Simulation summary

Calculations on Bi<sub>3</sub>Cd<sub>4</sub>Cs in P4/mmm, No. 123 with r2SCAN meta-GGA yield a mean atomic volume of 34.3 A^3/atom.

Calculations on HNaO in P2<sub>1</sub>2<sub>1</sub>2<sub>1</sub>, No. 19 with DFT (PBE) yield a mean atomic volume of 11.8 A^3/atom. In the lab, HNaO (P21/m) shows a volume of 10.98 Å³/atom (diffraction).

Calculations on CCs<sub>4</sub>O<sub>3</sub>Pt in P-6m2, No. 187 with r2SCAN+rVV10 yield a mean atomic volume of 26.5 A^3/atom.

Calculations on Cu<sub>3</sub>Hf<sub>2</sub>Ti<sub>2</sub> in P6/mmm, No. 191 with r2SCAN meta-GGA yield a mean atomic volume of 15.6 A^3/atom.

With DFT (PBE), we obtain for KCr2O4 in C2/m a mean atomic volume of 13.3 A^3/atom.

With r2SCAN+rVV10, we obtain for I<sub>6</sub>Na<sub>2</sub>Po in P-31m, No. 162 a mean atomic volume of 39.3 A^3/atom.

With r2SCAN meta-GGA, we obtain for ReIrGa4 in F222 a mean atomic volume of 14.4 A^3/atom.

With r2SCAN meta-GGA, we obtain for Au<sub>10</sub>Cd<sub>3</sub>Gd<sub>5</sub>In<sub>2</sub> in I4/mmm, No. 139 a mean atomic volume of 21.3 A^3/atom.